First-principles data

| crystal | symmetry | system | theory | remark | result | observed |
|---|---|---|---|---|---|---|
| monoclinic ZrTaSnS6 (zirconium tantalum tin sulfide) | Cm, #8 | biaxially strained by +0.5% in the (001) plane | r²SCAN+D3(BJ) | - | volume 22.1 Å³ per atom | - |
| CaF2 | Fm-3m | -1% uniaxial strain along [111] | MACE-MPA-0 (machine-learned potential) | - | E_strained − E_unstrained 0.290 meV/atom; σ_uniaxial (tensile > 0) -0.663 GPa | - |
| monoclinic HfZr2PtSe8 (hafnium zirconium platinum selenide) | Pm, #6 | - | PET-OMat-S+D3(BJ) (machine-learned potential) | - | volume 23.3 Å³ per atom | - |
| rhombohedral intermetallic AuSnBi | R-3m, #166 | - | HSE06 | doubtful: it includes the strain energy of another functional's geometry | E_f 0.04 eV/atom | - |
| hexagonal AuBiO2 (gold bismuth oxide) | P63/mmc, #194 | - | RPA@r²SCAN | - | E_f -0.72 eV/atom | - |
| trigonal Cd5PbS5Te | P3m1, #156 | - | M08-HX | - | computed band gap 3.10 eV | - |
| hexagonal ZnWN2 (zinc tungsten nitride) | P63mc, #186 | at 10 GPa | PBEsol | - | DOS near E_F (about ±0.2 eV) 0.031 states/eV per atom | - |
| rhombohedral CaTlInPbCl6 | R3, #146 | - | HSE06 | - | E_f -1.51 eV/atom | - |
| Sc3Pd2Ga4 | P-6 | - | HSE06 | - | E_f -0.91 eV/atom | - |
| monoclinic MgCd3Zn2Se6 (magnesium cadmium zinc selenide) | Cm, #8 | - | r²SCAN | - | E_f -0.88 eV/atom | - |
| monoclinic CsTaAs2O8 | C2/m, #12 | biaxially strained by -0.5% in the (010) plane | HSE06 | - | volume 18.5 Å³ per atom | - |
| tetragonal sodium lanthanum titanate | P4/mmm, #123 | - | r²SCAN | doubtful | electron effective mass 0.66 m_0 | - |
| tetragonal Au2AlBSe4 | I-4, #82 | keeping the Ag2AlBSe4 lattice | HSE06 | - | average nearest-neighbor distance ⟨d_NN⟩ 2.268 Å; average of the 4 shortest interatomic distances from the Au site 2.649 Å | - |
| Fe2Mn2Pd3 | R3m | - | HSE06 | not the ground state; doubtful: it includes the strain energy of another functional's geometry | E_f -0.16 eV/atom | - |
| ilmenite-type nickel titanium oxide | - | - | PBEsol | not the ground state | volume 9.8 Å³ per atom | volume = 10.11 Å³/atom (diffraction) |
| cubic Sr2RuAlO6 (strontium ruthenium aluminum oxide) | Fm-3m, #225 | biaxially strained by +2% in the (001) plane | MACE-MPA-0 (machine-learned potential) | not the ground state | volume 12.1 Å³ per atom | - |
| Ti3VAl2N2 | P-6m2 | - | PBEsol | - | volume 12.5 Å³ per atom | - |
| tetragonal intermetallic Ca5Au4Mg | P4/mmm, #123 | -1.2% uniaxial strain parallel to [001] | SOGGA | - | DOS near E_F (about ±0.2 eV) 0.644 states/eV per atom; E_strained − E_unstrained 0.459 meV/atom; σ_uniaxial (tensile > 0) -0.486 GPa | - |
| monoclinic C2H6Zn | P21/c, #14 | at 2 GPa | r²SCAN+rVV10 | doubtful | hole effective mass m_h* harmonically averaged over directions 1.927 m_0 | - |
| monoclinic intermetallic Sc8Au6InSn | C2/m, #12 | - | rMS-RPBEl | - | DOS near E_F (about ±0.4 eV) 0.697 states/eV per atom | - |
| Hf3ZrO2Te2 | P3m1 | - | r²SCAN | - | DOS near E_F (about ±0.2 eV) 0.548 states/eV per atom; Hill shear modulus 39.15 GPa; VRH Young's modulus 106.5 GPa; elastic tensor component C11 167.1 GPa; elastic tensor component C12 110.0 GPa; elastic tensor component C13 85.95 GPa | - |
| tetragonal sodium lanthanum oxide | I41/amd, #141 | - | HSE06 | - | computed minimum direct energy gap 4.649 eV | - |
| trigonal Mn2Pd3Ge (manganese palladium germanide) | P-3m1, #164 | at 6 GPa | r²SCAN | - | a-axis length 4.326 Å; unit cell dimension c 5.320 Å; volumetric mass density 9.665 g cm⁻³; average nearest-neighbor distance ⟨d_NN⟩ 2.648 Å; average of the 8 shortest interatomic distances from the Pd site 2.653 Å | - |
| rhombohedral boron monoselenide | R-3m, #166 | at 1 GPa | rev-vdW-DF2 | - | electron effective mass 0.32 m_0 | - |
| orthorhombic ordered In0.4Ga0.4Al0.2Sb | C2221, #20 | biaxially strained by +1% in the (001) plane | r²SCAN | - | distance from aluminum to the furthest atom in its first coordination sphere 2.689 Å | - |
| monoclinic ordered MnP0.25As0.75 | Pm, #6 | - | MACE-MPA-0 (machine-learned potential) | - | volume 13.7 Å³ per atom | - |
| Zn2Cd2SeTe3 | Amm2 | - | BLYP | - | computed minimum direct energy gap 0.400 eV | - |
| triclinic CdGePSb | P1, #1 | P1-ordered, unlike-pair fraction 58% | PBE0 | doubtful: it includes the strain energy of another functional's geometry | energy relative to the ordered I212121 structure -8.937 meV/atom | - |
| tetragonal intermetallic Co2Ag3Al3 | P4/mmm, #123 | at 7.5 GPa | SCAN+rVV10 | - | DOS near E_F (about ±0.2 eV) 0.328 states/eV per atom; spin polarisation near the Fermi level -11.03 %; maximum spin magnetic moment on a single atom 1.153 μ_B | - |
| tetragonal Ba2TiNbO6 (barium titanium niobium oxide) | P4/mmm, #123 | - | r²SCAN+rVV10 | - | DOS near E_F (about ±0.2 eV) 0.212 states/eV per atom | - |
| rhombohedral Ti5VAlC3 (titanium vanadium aluminum carbide) | R3m, #160 | under uniaxial strain of +1% in the [0001] direction, other dimensions fixed | r²SCAN | - | DOS near E_F (about ±0.2 eV) 0.496 states/eV per atom; spin polarisation near the Fermi level 44.98 %; maximum spin magnetic moment on a single atom 1.338 μ_B | - |
| monoclinic Sc4GeSe3 | P2/c, #13 | biaxially strained by -3% in the (001) plane | r²SCAN-L | - | computed band gap 0.00 eV | - |